Simulation summary

compound & space group & system & measured & functional & remark & E$_{vac}$ − E$_{VBM}$ [eV] \\
\hline
ZnPSeS$_{2}$ & - & 2D slab & - & SCAN & - & 6.14 \\
HfPt$_{2}$S$_{3}$Se$_{3}$ & - & substitutional N on the S site (site 2 of 3) in a sheet, 1-in-9 replacement & - & HSE12s & doubtful & 6.11 \\
perovskite CaSnO$_{3}$ & - & (100) face, 5.7 Å slab & CaSnO3 (Pnma): ionisation energy 8.305 eV (film, 12 nm, in situ UPS) & PBEsol & - & 5.67 \\
Pb$_{3}$S$_{2}$Se & Immm, No. 71 & (001) face, 12.7 Å slab & - & HSE06 & - & 4.80 \\
SrAuBi & P63mc & (11-20) surface, 4.8 Å film & - & HSEsol+SOC & - & 3.84 \\
BaNiF$_{4}$ & Cmc2$_{1}$, No. 36 & (010) face, 14.4 Å slab & - & HSE06 & - & 8.13 \\
InGaSSe & - & sheet & - & HSE03 & doubtful & 6.47 \\
Ge$_{3}$S$_{2}$I$_{2}$ & C2/m, No. 12 & 2D slab, 2-layer-thick film & - & rVV10 & - & 5.46 \\
N2S3Cl2 & - & Br substituting for S (site 3 of 3) in a sheet, 1 in 15 & - & PBEsol & doubtful & 5.62 \\
Bi$_{2}$Sb$_{4}$STe$_{8}$ & Cm, No. 8 & 2D slab, 2-layer-thick film & - & LDA & - & 5.15 \\
MgSiPAs & - & slab cut parallel to the (010) plane, thickness ≈ 8 Å, indexed as {110} in the underlying tetragonal cell, Bi substituted for the outermost As & - & HSE06 & - & 5.23 \\
CoTeBr & C2/m, No. 12 & 2D slab, 5-layer-thick film & - & optPBE-vdW & - & 5.19 \\
In$_{5}$NP$_{4}$ & R3m, No. 160 & (11$\bar{2}$0) face, 4.0 Å slab & - & LDA & - & 5.63 \\
BaZnTiSe$_{4}$ & P4/nbm, No. 125 & (100) face, 8.1 Å slab & - & PBEsol & - & 5.85 \\
Rb$_{2}$HOCl & P2$_{1}$/m, No. 11 & (100) face, 12.5 Å slab & - & TASK & - & 4.08 \\
LaY$_{2}$ScO$_{6}$ & Cm, No. 8 & (010) face, 7.4 Å slab & - & vdW-DF-C09 & - & 4.42 \\